Relaxed structures from a DFT study of interstitial B in GaAs (F-43m)

They can include metastable forms, forms that only their symmetry keeps from distorting, and reference structures, such as a clean host or a free molecule. Many lattices were held, and may come from another functional.

A supercell with the defect (32 As, 1 B and 32 Ga atoms, charge -1), relaxed in r2SCAN:
65
Lattice="0 11.3437 0 -11.3437 0 0 0 0 11.3437" pbc="T T T"
Ga -5.68 5.733 0.016
Ga -8.575 8.536 0.018
Ga -5.64 11.315 0.027
Ga -8.331 2.871 0.135
Ga -3.025 2.856 0.124
Ga -2.725 8.548 0.1
As -1.24 10.073 1.269
As -9.91 1.462 1.371
As -1.422 4.23 1.387
As -9.981 7.057 1.394
As -4.228 7.113 1.418
As -7.112 9.914 1.428
As -4.297 1.366 1.545
As -7.001 4.321 1.507
Ga -0.002 2.82 2.818
Ga -8.534 5.693 2.835
Ga -2.822 5.671 2.817
Ga -5.67 8.505 2.837
Ga -0.105 8.558 2.784
Ga -2.725 11.242 2.794
Ga -8.575 11.324 2.806
Ga -5.702 2.808 2.897
As -7.151 1.391 4.241
As -4.267 4.255 4.219
As -7.104 7.094 4.248
As -4.228 9.924 4.229
As -1.397 1.406 4.273
As -9.935 4.246 4.254
As -1.42 7.084 4.258
As -9.981 9.948 4.284
Ga -2.909 2.805 5.606
Ga -5.646 5.692 5.649
Ga -8.534 8.507 5.649
Ga -5.68 11.326 5.609
Ga -8.468 2.867 5.666
Ga -11.335 5.673 5.669
Ga -2.822 8.525 5.671
Ga -11.287 0.11 5.8
As -1.625 4.362 6.98
As -7.001 9.835 7.021
As -4.311 1.397 7.057
As -7.036 4.275 7.066
As -9.935 7.088 7.096
As -4.267 7.122 7.087
As -1.422 9.955 7.112
As -9.68 1.465 7.231
Ga -5.682 2.82 8.522
Ga -8.468 5.676 8.474
Ga -2.909 5.736 8.537
Ga -5.702 8.445 8.534
Ga -0.002 8.523 8.522
Ga -8.331 11.207 8.471
Ga -3.025 11.218 8.486
Ga -0.845 2.783 8.559
B -10.287 2.36 8.982
As -9.68 4.111 9.877
As -4.311 4.286 9.945
As -1.397 7.069 9.936
As -9.91 9.971 9.88
As -7.041 1.381 9.961
As -7.151 7.101 9.95
As -4.297 9.797 9.976
As -1.873 1.253 10.089
Ga -10.777 0.887 10.455
Ga -11.287 5.542 11.232

A supercell with the defect (108 As, 1 B and 108 Ga atoms, charge -1), relaxed in r2SCAN:
217
Lattice="0 17.0155 0 -17.0155 0 0 0 0 17.0155" pbc="T T T"
Ga -8.507 2.836 0.019
Ga -11.298 5.705 0.006
Ga -5.717 5.698 0.015
Ga -8.512 8.539 0.01
Ga -11.375 11.349 0.002
Ga -5.646 11.339 0.013
Ga -14.215 14.224 0.001
Ga -8.503 14.154 0.018
Ga -11.298 17.006 0.009
Ga -5.695 16.998 0.016
Ga -3.036 2.846 0.114
Ga -13.983 2.878 0.139
Ga -2.777 14.24 0.094
As -1.283 15.759 1.256
As -9.903 1.409 1.447
As -15.566 1.468 1.361
As -1.434 4.22 1.379
As -7.103 4.258 1.444
As -15.613 7.011 1.353
As -9.909 7.122 1.433
As -4.255 7.089 1.416
As -12.788 9.923 1.421
As -7.08 9.934 1.425
As -1.409 9.921 1.41
As -15.627 12.795 1.423
As -9.944 12.75 1.426
As -4.238 12.76 1.422
As -12.754 15.603 1.412
As -7.098 15.572 1.443
As -4.344 1.375 1.525
As -12.63 4.319 1.509
Ga 0 2.814 2.8
Ga -14.179 5.674 2.84
Ga -2.825 5.66 2.813
Ga -17.01 8.469 2.795
Ga -11.358 8.518 2.839
Ga -5.667 8.509 2.838
Ga -8.511 11.343 2.838
Ga -2.83 11.342 2.841
Ga -14.21 11.361 2.822
Ga -11.362 14.176 2.839
Ga -0.112 14.254 2.761
Ga -2.777 16.92 2.775
Ga -14.215 17.014 2.791
Ga -11.298 2.824 2.892
Ga -5.723 2.826 2.894
Ga -8.514 5.68 2.851
Ga -5.654 14.165 2.85
Ga -8.503 16.997 2.861
As -12.789 1.409 4.239
As -1.424 1.398 4.224
As -15.61 4.245 4.239
As -1.417 7.08 4.242
As -15.612 9.915 4.234
As -1.413 12.769 4.246
As -15.627 15.592 4.22
As -7.113 1.402 4.304
As -4.246 4.248 4.25
As -9.91 4.261 4.291
As -12.775 7.101 4.259
As -7.084 7.094 4.259
As -9.933 9.928 4.256
As -4.251 9.924 4.256
As -12.783 12.76 4.255
As -7.094 12.757 4.258
As -9.944 15.589 4.265
As -4.238 15.593 4.255
Ga -17.012 0.007 5.653
Ga -14.193 2.833 5.666
Ga -8.517 2.833 5.697
Ga -2.819 2.82 5.655
Ga -17.013 5.666 5.665
Ga -11.359 5.677 5.676
Ga -5.656 5.673 5.663
Ga -14.192 8.518 5.668
Ga -8.51 8.511 5.67
Ga -2.829 8.508 5.664
Ga -11.354 11.349 5.666
Ga -5.67 11.343 5.672
Ga -0.006 11.353 5.662
Ga -14.209 14.193 5.654
Ga -8.511 14.177 5.672
Ga -2.83 14.174 5.673
Ga -11.375 17.013 5.666
Ga -5.646 17.002 5.676
As -15.606 1.418 7.097
As -9.946 1.409 7.081
As -4.234 1.414 7.096
As -1.415 4.247 7.088
As -12.776 4.254 7.088
As -7.091 4.261 7.073
As -15.604 7.091 7.089
As -9.934 7.096 7.085
As -4.246 7.093 7.087
As -12.772 9.931 7.084
As -7.091 9.926 7.089
As -1.416 9.928 7.087
As -15.612 12.781 7.1
As -9.933 12.759 7.087
As -4.251 12.759 7.091
As -12.788 15.594 7.091
As -7.08 15.59 7.08
As -1.409 15.605 7.094
Ga -14.191 0.003 8.523
Ga -2.812 0.001 8.529
Ga -11.342 2.838 8.494
Ga -5.695 2.827 8.471
Ga -0.003 2.836 8.521
Ga -14.188 5.675 8.512
Ga -8.504 5.679 8.49
Ga -2.833 5.669 8.501
Ga -11.352 8.514 8.501
Ga -5.666 8.513 8.502
Ga -0.008 8.507 8.508
Ga -14.192 11.347 8.497
Ga -8.51 11.345 8.504
Ga -2.829 11.351 8.507
Ga -17.01 14.22 8.546
Ga -11.358 14.176 8.497
Ga -5.667 14.177 8.505
Ga -8.512 17.005 8.476
As -12.736 1.413 9.91
As -7.113 1.413 9.896
As -15.588 4.243 9.942
As -9.914 4.258 9.903
As -4.314 4.267 9.876
As -12.76 7.092 9.922
As -7.099 7.103 9.912
As -1.416 7.082 9.933
As -15.604 9.926 9.924
As -9.934 9.93 9.919
As -4.246 9.928 9.922
As -12.775 12.756 9.914
As -7.084 12.756 9.921
As -1.417 12.772 9.935
As -9.909 15.582 9.893
As -4.255 15.599 9.926
As -1.407 1.432 9.973
As -15.613 15.662 10.004
Ga -8.51 2.835 11.329
Ga -2.954 2.822 11.277
Ga -14.099 2.863 11.333
Ga -11.304 5.692 11.323
Ga -5.696 5.681 11.334
Ga -14.188 8.503 11.34
Ga -8.504 8.525 11.336
Ga -2.833 8.514 11.346
Ga -17.013 11.35 11.349
Ga -11.359 11.339 11.338
Ga -5.656 11.352 11.342
Ga -14.179 14.175 11.341
Ga -8.514 14.164 11.335
Ga -11.298 17.009 11.31
Ga -5.717 17 11.317
Ga -17.007 5.662 11.353
Ga -2.825 14.201 11.355
Ga -16.967 0.124 11.503
As -1.654 4.368 12.647
As -4.332 1.402 12.74
As -12.681 4.271 12.744
As -4.314 7.139 12.748
As -12.631 15.506 12.696
As -9.909 1.41 12.755
As -7.107 4.262 12.753
As -15.588 7.073 12.772
As -9.914 7.112 12.757
As -12.776 9.927 12.761
As -7.091 9.942 12.754
As -1.415 9.927 12.768
As -9.91 12.724 12.754
As -15.61 12.776 12.77
As -4.246 12.764 12.767
As -7.103 15.571 12.757
As -1.434 15.636 12.795
As -15.33 1.469 12.896
Ga -13.983 16.876 14.137
Ga -11.317 2.82 14.195
Ga -5.714 2.833 14.182
Ga -0.847 2.789 14.225
Ga -14.098 5.682 14.152
Ga -8.51 5.686 14.18
Ga -2.954 5.738 14.193
Ga -11.342 8.521 14.177
Ga -5.695 8.544 14.188
Ga -0.003 8.494 14.179
Ga -14.193 11.349 14.182
Ga -8.517 11.318 14.182
Ga -2.819 11.36 14.195
Ga -11.298 14.123 14.191
Ga -5.723 14.121 14.188
Ga 0 14.215 14.201
Ga -3.036 16.901 14.169
Ga -8.507 16.996 14.178
B -15.948 2.381 14.634
As -15.329 4.119 15.546
As -15.566 15.654 15.547
As -12.703 1.393 15.622
As -7.108 1.405 15.609
As -9.909 4.26 15.605
As -4.332 4.275 15.613
As -1.407 7.042 15.583
As -12.736 7.105 15.602
As -7.113 7.119 15.602
As -15.606 9.918 15.597
As -9.946 9.934 15.606
As -4.234 9.919 15.601
As -7.113 12.71 15.613
As -12.789 12.775 15.606
As -1.424 12.791 15.617
As -4.345 15.49 15.64
As -9.903 15.567 15.606
As -1.862 1.253 15.762
Ga -16.431 0.901 16.114
Ga -16.967 5.512 16.891
Ga -14.191 8.492 17.012
Ga -2.812 8.486 17.014
Ga -17.013 11.362 17.008

A supercell with the defect (32 As, 1 B and 32 Ga atoms, charge -1), relaxed in HSE06 with r2SCAN's correction to the forces for the k-mesh:
65
Lattice="0 11.3332 0 -11.3332 0 0 0 0 11.3332" pbc="T T T"
Ga -5.678 5.728 0.014
Ga -8.569 8.529 0.016
Ga -5.64 11.309 0.022
Ga -8.331 2.87 0.131
Ga -3.023 2.856 0.121
Ga -2.728 8.543 0.097
As -1.242 10.068 1.263
As -9.903 1.463 1.369
As -1.423 4.23 1.384
As -9.975 7.054 1.39
As -4.228 7.109 1.414
As -7.107 9.908 1.423
As -4.296 1.368 1.537
As -6.999 4.319 1.502
Ga -0.006 2.82 2.815
Ga -8.53 5.689 2.83
Ga -2.824 5.668 2.812
Ga -5.669 8.5 2.832
Ga -0.108 8.553 2.778
Ga -2.728 11.234 2.789
Ga -8.569 11.315 2.802
Ga -5.7 2.807 2.89
As -7.146 1.393 4.235
As -9.928 4.244 4.248
As -4.267 4.254 4.212
As -7.1 7.09 4.241
As -4.228 9.917 4.222
As -1.401 1.407 4.266
As -1.422 7.081 4.251
As -9.975 9.941 4.277
Ga -2.911 2.804 5.598
Ga -5.646 5.688 5.643
Ga -8.53 8.501 5.642
Ga -5.678 11.317 5.603
Ga -8.464 2.864 5.66
Ga -11.329 5.67 5.661
Ga -2.824 8.519 5.663
Ga -11.281 0.111 5.791
As -4.309 1.398 7.049
As -1.629 4.363 6.968
As -6.999 9.829 7.012
As -7.034 4.272 7.058
As -9.928 7.083 7.087
As -4.267 7.119 7.077
As -1.423 9.947 7.101
As -9.677 1.463 7.221
Ga -5.682 2.819 8.512
Ga -0.849 2.783 8.548
Ga -8.464 5.671 8.467
Ga -2.911 5.733 8.527
Ga -5.7 8.441 8.524
Ga -0.007 8.517 8.511
Ga -8.332 11.2 8.461
Ga -3.023 11.21 8.476
B -10.282 2.359 8.972
As -7.045 1.384 9.947
As -9.677 4.11 9.868
As -4.309 4.282 9.933
As -7.146 7.096 9.938
As -1.401 7.065 9.925
As -9.903 9.962 9.868
As -4.296 9.794 9.963
As -1.869 1.253 10.079
Ga -10.766 0.886 10.446
Ga -11.28 5.54 11.22

A supercell with the defect (32 As, 1 B and 32 Ga atoms, charge -1), relaxed in PBEsol with r2SCAN's correction to the forces for the k-mesh:
65
Lattice="0 11.3667 0 -11.3667 0 0 0 0 11.3667" pbc="T T T"
Ga -5.688 5.75 0.009
Ga -8.597 8.55 0.023
Ga -5.656 11.347 0.017
Ga -8.359 2.877 0.147
Ga -3.036 2.87 0.125
Ga -2.719 8.586 0.099
As -1.2 10.145 1.219
As -9.942 1.459 1.382
As -1.426 4.247 1.385
As -10.017 7.072 1.392
As -4.232 7.143 1.411
As -7.127 9.94 1.424
As -4.31 1.37 1.548
As -7.013 4.339 1.51
Ga -0.014 2.829 2.828
Ga -8.558 5.71 2.835
Ga -2.83 5.69 2.816
Ga -5.684 8.527 2.838
Ga -0.115 8.593 2.771
Ga -8.597 11.341 2.815
Ga -2.718 11.266 2.778
Ga -5.72 2.815 2.907
As -4.276 4.27 4.223
As -7.123 7.115 4.249
As -4.232 9.954 4.222
As -7.177 1.394 4.251
As -1.41 1.408 4.28
As -9.959 4.259 4.255
As -1.423 7.108 4.257
As -10.017 9.972 4.293
Ga -2.916 2.816 5.619
Ga -5.688 11.356 5.615
Ga -8.493 2.881 5.676
Ga -11.361 5.688 5.677
Ga -5.66 5.711 5.654
Ga -8.558 8.53 5.654
Ga -2.831 8.549 5.675
Ga -11.313 0.124 5.816
As -1.619 4.363 7.002
As -7.012 9.855 7.026
As -4.322 1.408 7.073
As -7.052 4.288 7.076
As -9.959 7.109 7.106
As -4.276 7.141 7.094
As -1.426 9.98 7.118
As -9.706 1.478 7.254
Ga -5.709 2.823 8.541
Ga -8.493 5.689 8.484
Ga -2.917 5.746 8.549
Ga -5.72 8.457 8.55
Ga -0.014 8.537 8.536
Ga -8.359 11.218 8.488
Ga -3.035 11.24 8.495
Ga -0.869 2.756 8.608
B -10.3 2.359 9.005
As -9.706 4.11 9.887
As -9.942 9.982 9.906
As -7.082 1.386 9.979
As -4.323 4.292 9.956
As -7.177 7.114 9.971
As -1.41 7.084 9.957
As -4.31 9.816 9.995
As -1.883 1.2 10.165
Ga -10.788 0.884 10.481
Ga -11.313 5.548 11.241
